First-principles data

When the (010) surface of LiInSe2 (Pna21) (4.2 Å film) is calculated with PBEsol+D3(BJ), the electron affinity is 3.9 eV.
We ran DFT-PBE on a thin (101̄0)-oriented layer of PtPb (about 11 Å thick, with Bi for the outermost Pb) and found that its work function is 4.2 eV.
When TiGeSi (F222) is calculated with DFT-PBE, the energy of formation is -0.5 eV/atom.
When a neutral Ru antisite on the Cu site in RuCuAl₄ (P4/mmm, #123) (24-atom cell) is calculated with optB88-vdW, the density of states within about 0.4 eV of the Fermi level is 0.346 states/eV per atom.
We ran DFT-PBE on the (112̄0) facet of InAlN₂ (P3m1, #156) (6.7 Å film) and found that its surface energy is 1.3 J/m2.
When Co₂NiSi₆ (Immm, #71) is calculated with DFT-PBEsol, the density of states within about 0.2 eV of the Fermi level is 0.233 states/eV per atom.
We ran DFT-PBEsol on N substituting for B in Ti3B2Si (P63/mmc) (25% N) and found that its density of states within about 0.4 eV of the Fermi level is 0.471 states/eV per atom.
We ran SevenNet-l3i5 (machine-learned potential) on a neutral Ga vacancy (next to 8 Ga, 2 Nb and 2 Ta) in TaNbGa₆ (C2/m, #12) (24-atom cell, from the pure elements) and found that its defect formation energy is 1.2 eV.
When GeSiO₄ (Pc, #7) is calculated with PBE0@PBE, the calculated smallest direct gap is 7.000 eV.
We ran DFT (LDA) on Sn₅Si₃ (P4̄3m, #215) and found that its volume is 28 Å³/atom.
We ran PBEsol+D3(BJ) on the (100) surface of Ga3As2Bi (I-4m2) (4.2 Å film) (remark: doubtful: it includes the strain energy of another functional's geometry) and found that its surface energy is 0.7 J/m2.
When a 2D sheet of 3R-WS₂ (1 layer) is calculated with r2SCAN+rVV10, the electron affinity is 3.8 eV.
In the lab, Fe3Pd (Pm-3m) shows a = 3.818 Å (diffraction). When L12 Fe₃Pd (Pm3̄m, #221) is calculated with DFT-PBEsol, the lattice constant a is 3.669 Å, the density is 9.211 g/cm³, the mean distance to the nearest neighbour is 2.594 Å and the shortest distance between two atoms is 2.594 Å.
When Sc₃In₂N₅ (C2/m, #12) is calculated with PET-OMat-S (machine-learned potential), the lowest optical phonon at the zone centre (negative if imaginary) is 110.2 cm⁻¹.
We ran DFT-PBE on a neutral H interstitial in Cu (Fm-3m) (27-atom cell) and found that its largest shift of a host atom is 0.039 Å.
We ran DFT-r2SCAN on Ag₂Nb₂N₃F₃ (C2, #5) and found that its energy of formation is -1.4 eV/atom.
We ran MACE-MPA-0 (machine-learned potential) on neutral interstitial H in Sc₅InN₆ (Cmmm, #65) (24-atom cell, from the pure elements) and found that its defect formation energy is 0.7 eV.
We ran HSE06@PBE on the (110) facet of MgCdO₂ (P4/mmm, #123) (11.5 Å film) and found that its electron affinity is 3.6 eV.
We ran PBE+D3(BJ) on MgZnBr₄ (P1̄, #2) and found that its lattice constant a is 3.777 Å, its lattice constant b is 6.628 Å, its lattice constant c is 6.544 Å, its density is 4.392 g/cm³, its mean distance to the nearest neighbour is 2.639 Å and its mean distance from Br to its 3 nearest neighbours is 2.648 Å.
We ran DFT-PBEsol on AgAuPb8 (C222) and found that its density of states within about 0.4 eV of the Fermi level is 0.478 states/eV per atom.
When the (100) surface of Nb4CN2 (I4/mmm) (8.9 Å film) is calculated with DFT-PBE, the mean distance to the nearest neighbour is 2.133 Å, the distance between the film's outermost nuclei is 7.032 Å and the shortest distance between two atoms is 2.082 Å.
When a neutral Te vacancy (site 2 of 3) in Sn₄S₄SeTe₃ (Cm, #8) (24-atom cell, from the pure elements) is calculated with DFT-PBEsol, the defect formation energy is 0.6 eV.
We ran DFT-PBE on a thin (001)-oriented layer of CaSi (about 8 Å thick, with Ba for the outermost Ca) and found that its work function is 2.1 eV.
We ran DFT-r2SCAN on Hf₃MoN₄ (Pmn2₁, #31) and found that its volume is 11 Å³/atom.